First-principles data

crystal	symmetry	case	functional	remark	result	experimental value
orthorhombic MgMnTe2	Pmn2_1, #31	-	PBE	not the ground state	volumetric mass density 4.166 g/cm^3; ⟨dNN⟩ 2.764 angstrom; a-axis lattice constant 4.572 angstrom; length of lattice vector b 7.852 angstrom; length of lattice vector c 7.427 angstrom; average distance from the Mn site to its 4 nearest neighbors 2.759 angstrom	-
hexagonal BaCuP	P6_3/mmc, #194	-	PBE	-	DOS within ~0.2 eV of EF 0.202 states/eV per atom	-
Ta4WZrC6	P3m1	-	PBEsol	-	ΔHf -0.6 eV per atom	-
pyrochlore Cd2Ta2O7	-	-	PBEsol	-	average volume per atom 13 A^3/atom	volume = 12.71 Å³/atom (diffraction)
orthorhombic AlB2N3	Cmcm, #63	at p = 4 GPa	HSE06@PBE	-	computed direct gap Eg,dir 4.309 eV	-
WMoS4	-	nanosheet	SCAN	-	VBM depth below vacuum 6.0 eV	-
Mg4IBr7	Cm	-	AM05	-	average volume per atom 28 A^3/atom	-
HgZnO2	P3m1	-	PBEsol	-	min. optical phonon freq. at Γ (imag. as negative) 29.70 cm^-1	-
orthorhombic SnGeO2	Aem2, #39	-	LDA	doubtful: it includes the strain energy of another functional's geometry	ΔHf -1.3 eV per atom	-
HfNiGeSi	Pmn21	-	LAK	-	DOS within ~0.2 eV of EF 0.290 states/eV per atom	-
tetragonal HfZrO4	P-4m2, #115	biaxially strained by +0.8% in the (001) plane	PW91	-	computed direct gap Eg,dir 4.245 eV	-
tetragonal Rb2AuInI6	P4/mmm, #123	-	PET-OMat-S (machine-learned potential)	without LO-TO splitting	highest Γ-point phonon frequency 133 cm^-1	-
BaPbRu2O6	P4/mmm	-	PBE	-	magnetization M 0.3 μ_B/atom	-
tetragonal RuCoSi4	P4/mmm, #123	-	WC	-	DOS within ~0.2 eV of EF 0.414 states/eV per atom	-
Ca3AsSb	Pmm2	+2% biaxial strain in the (001) plane, other dimensions held	PBE	doubtful	one-third of the trace of the high-frequency dielectric tensor 6.670; orientationally averaged refractive index in the long-wavelength limit 2.583	-
hcp Co	P63/mmc	-	EAM (force field)	-	min. optical phonon freq. at Γ (imag. as negative) 131.2 cm^-1	-